crystal	space group	case	method	volume [Å³/atom]	experiment
GaMnCu<sub>2</sub>Te<sub>4</sub>	I-4, No. 82	-1.6% biaxial strain in the (001) plane	DFT (PBEsol)	26.2	-
AlGa<sub>5</sub>As<sub>6</sub>	Pm, No. 6	-	PET-OMat-S (machine-learned potential)	23.8	-
LaYCuO4	Aem2	+2.4% biaxial strain in the (010) plane	DFT (PBE)	13.7	-
CuNi<sub>3</sub>Co<sub>4</sub>	Pmmm, No. 47	at 4 GPa	SevenNet-l3i5 (machine-learned potential)	10.8	-
3C-SiC	-	+1.5% biaxial strain in the (110) plane	PBEsol+D3(BJ)	10.4	unstrained SiC (F-43m): volume = 10.35 Å³/atom (diffraction)
Ta<sub>3</sub>Al<sub>3</sub>N<sub>8</sub>	Pm, No. 6	-	DFT (PBEsol)	13.3	-
In<sub>7</sub>NP<sub>3</sub>As<sub>3</sub>	Imm2, No. 44	-	SevenNet-l3i5+D3(BJ) (machine-learned potential)	24.9	-
NiIrGeSi	Pm, No. 6	-1.5% biaxial strain in the (001) plane	DFT (PBEsol)	13.5	-
Sn<sub>8</sub>AuCo	C222, No. 21	-	MACE-MPA-0 (machine-learned potential)	24.2	-
Zn<sub>3</sub>PbSe<sub>2</sub>Te<sub>2</sub>	Pm, No. 6	-	DFT-LDA	26.7	-
Sn2SSe	Pmn21	at 1.5 GPa	rVV10	26.2	-
Zn<sub>4</sub>SeS<sub>3</sub>	P-43m, No. 215	-	DFT (PBEsol)	20.0	-